crystal; space group; functional; volume [Å³ per atom]; experiment
Sr2PaH8; Immm; DFT-r2SCAN; 11.6; -
Ba2PdAg3Bi4; P-4m2; r2SCAN+rVV10; 28.1; -
Ni9Ga2Sn; P4/mmm; DFT-r2SCAN; 11.6; -
ScTiAl2; P4/mmm; DFT-r2SCAN; 17.6; -
Cs2TlIF2; P4/mmm; r2SCAN+rVV10; 32.6; -
V6FeGe; Pm-3; DFT-r2SCAN; 12.9; -
KSrVSe4; P21/m; r2SCAN+rVV10; 29.0; -
ZnSb; Imm2; r2SCAN+rVV10; 25.4; ZnSb (Pbca): volume = 24.41 Å³/atom (diffraction)
Mn2Au3; C2/m; DFT-r2SCAN; 16.5; -
Hf6GaSb2; P-62m; DFT-r2SCAN; 21.1; -
CaI2·8H2O; P-1; r2SCAN+rVV10; 11.1; -
CuZnGe2O6; C2/c; r2SCAN+U; 11.1; -
Ca2ScInO5; Cmc21; DFT-r2SCAN; 13.5; -
Sc2Zr4Ge3C3; C2/c; DFT-r2SCAN; 16.6; -
C13H10Cl5NO; P-1; r2SCAN+rVV10; 11.9; -
CaLaAl2Si2; P-3m1; DFT-r2SCAN; 22.8; -
TiPtSi; P-62m; DFT-r2SCAN; 14.8; -
CaScPt2; P4/mmm; DFT-r2SCAN; 19.3; -
LuCo2CmO6; Pmc21; r2SCAN+U; 10.5; -
K2Cd(O2)(SeO4)2; P-1; DFT-r2SCAN; 16.1; -
La8As3PTe4; R-3m; r2SCAN+rVV10; 31.2; -
VCo6Si; P4/mmm; DFT-r2SCAN; 10.9; -
TiCoNiIn; F-43m; DFT-r2SCAN; 14.1; -
LiHP2O6; C2/c; DFT-r2SCAN; 11.8; -